crystal	space group	case	method	remark	result	experiment
InMoO4F	C2/m, #12	-	r2SCAN meta-GGA	doubtful: two programs disagree under PBEsol	cell length c 8.328 angstrom	-
Ru2IrNi2Al5	P4mm, #99	-3% uniaxial strain parallel to [100]	r2SCAN meta-GGA	-	cell length c 14.50 angstrom; density 8.541 g/cm^3; nearest-neighbor distance averaged over all atoms 2.515 angstrom; minimum distance from Al to its nearest neighbors 2.473 angstrom; first-shell Al bond distance (max.) 3.066 angstrom; mean lateral strain ε_lat 0.929 %	-
GeTe2	P-3m1, #164	-	r2SCAN meta-GGA	doubtful	cell length c 5.519 angstrom	-
Ca2O2Cl3	C2/m, #12	-3% uniaxial strain parallel to [100]	r2SCAN meta-GGA	doubtful: two programs disagree under PBEsol	cell length c 6.189 angstrom; minimum distance from O to its nearest neighbors 1.343 angstrom; first-shell O bond distance (max.) 1.343 angstrom	-
Ga4N3As	P3m1, #156	biaxially strained by +1.5% in the (10-10) plane	r2SCAN meta-GGA	-	cell length c 11.45 angstrom; density 5.853 g/cm^3; nearest-neighbor distance averaged over all atoms 2.019 angstrom; minimum distance from Ga to its nearest neighbors 1.954 angstrom; first-shell Ga bond distance (max.) 2.040 angstrom; strain along the (10-10) plane normal -1.129 %	-
SnGe7C2	I-4m2, #119	biaxially strained by +1% in the (100) plane	r2SCAN meta-GGA	-	cell length c 27.84 angstrom; density 5.580 g/cm^3; nearest-neighbor distance averaged over all atoms 2.264 angstrom; minimum distance from Sn to its nearest neighbors 2.608 angstrom; first-shell Sn bond distance (max.) 2.613 angstrom; strain along the (100) plane normal -0.697 %	-
Ca3LaFe4C4	I4mm, #107	biaxially strained by -1% in the (100) plane	r2SCAN meta-GGA	-	cell length c 16.22 angstrom; density 4.589 g/cm^3; nearest-neighbor distance averaged over all atoms 2.227 angstrom; minimum distance from La to its nearest neighbors 2.834 angstrom; first-shell La bond distance (max.) 3.441 angstrom; strain along the (100) plane normal 0.111 %	-
palmierite-type Ba3Nb2O8	-	biaxially strained by -1% in the (10-10) plane	r2SCAN meta-GGA	-	cell length c 21.15 angstrom; density 5.367 g/cm^3; nearest-neighbor distance averaged over all atoms 2.022 angstrom; first-shell Ba bond distance (max.) 2.773 angstrom; strain along the (10-10) plane normal 1.124 %	unstrained Ba3Nb2O8 (R-3m): a = 6.048, c = 21.289 Å (diffraction)
GaBNAs	P-6m2, #187	-	HSE06+D3	doubtful: two programs disagree under rev-vdW-DF2	cell length c 7.227 angstrom	-
Ti3Si4C7	R3m, #160	biaxially strained by +2% in the (10-10) plane	r2SCAN meta-GGA	-	cell length c 56.75 angstrom; density 3.409 g/cm^3; nearest-neighbor distance averaged over all atoms 1.939 angstrom; minimum distance from Ti to its nearest neighbors 1.989 angstrom; first-shell Ti bond distance (max.) 2.125 angstrom; strain along the (10-10) plane normal -1.022 %	-
beta-InSe	P6_3/mmc, #194	-0.5% uniaxial strain parallel to [11-20]	r2SCAN+D3(BJ)	-	cell length c 16.98 angstrom; density 5.434 g/cm^3; nearest-neighbor distance averaged over all atoms 2.641 angstrom; minimum distance from Se to its nearest neighbors 2.641 angstrom; first-shell Se bond distance (max.) 2.643 angstrom; mean lateral strain ε_lat 0.130 %	unstrained InSe (beta polytype, hexagonal, P63/mmc): a = 4.005, c = 16.66 Å (single crystal, X-ray diffraction); unstrained InSe (hexagonal, P63/mmc): density = 5.55 g/cm³
BiInS3	P2_1/m, #11	biaxially strained by +0.8% in the (010) plane	r2SCAN meta-GGA	doubtful: two programs disagree under PBEsol	cell length c 10.11 angstrom	-